First-principles data

1. monoclinic nickel phosphorus trisulfide (NiPS₃) [C2/m]: DFT (PBEsol) cell length a 5.730 Å, lattice parameter b 9.926 Å, unit-cell parameter c 6.657 Å, unit-cell angle β 106.30 degrees; vs experiment: a = 5.808, b = 10.095, c = 6.63 Å (powder X-ray diffraction, on the paper's own axes)
2. α-CsCl [Pm-3m]: LAK cell length a 4.133 Å; vs experiment: a = 4.11 Å (CsCl type, 298 K)
3. fcc gold: vdW-DF2 cell length a 4.345 Å; vs experiment: a = 4.1 Å (fcc, 298 K)
4. Sr3Cu2Sc2O5S2 [I4/mmm]: DFT (PBE) cell length a 4.090 Å, unit-cell parameter c 26.184 Å; vs experiment: a = 4.076, c = 25.985 Å (diffraction)
5. zinc-blende BeSe [F-43m]: rev-vdW-DF2 cell length a 5.164 Å; vs experiment: a = 5.139 Å (sphalerite, 298 K)
6. EuGa2Se4 [Fddd]: DFT (PBE) cell length a 12.923 Å, lattice parameter b 21.511 Å, unit-cell parameter c 21.785 Å; vs experiment: a = 12.736, b = 21.336, c = 21.579 Å (diffraction, on the paper's own axes)
7. monoclinic CuCd(SeO₃)₂ [P2₁/c]: DFT (PBEsol) cell length a 7.483 Å, lattice parameter b 10.547 Å, unit-cell parameter c 7.188 Å, unit-cell angle β 93.72 degrees
8. wurtzite indium nitride: r2SCAN+rVV10 cell length a 3.538 Å, unit-cell parameter c 5.706 Å; vs experiment: a = 3.545, c = 5.703 Å (wurtzite, 298 K)